sylvanite AuAgTe4, under biaxial strain of -3% in the (100) plane by PBEsol => volume 25.9 Å3/atom; vs experiment: unstrained AuAgTe4 (P2/c): volume = 27.76 Å³/atom (diffraction)
PtIrGeSi [#31] by WC => near-Fermi-level density of states (DOS, window half-width ≈ 0.2 eV) 0.151 states/eV per atom
Pd5B [#139] by r2SCAN+rVV10 => near-Fermi-level density of states (DOS, window half-width ≈ 0.2 eV) 0.643 states/eV per atom
PtSe2, two-dimensional crystal, constrained to the ZrSe2 lattice by PBEsol => mean nearest-neighbor separation 2.507 Å, geometric thickness (center to center of the outermost atoms) 2.544 Å, mean distance d_avg of the 6 nearest atoms from the Pt site 2.507 Å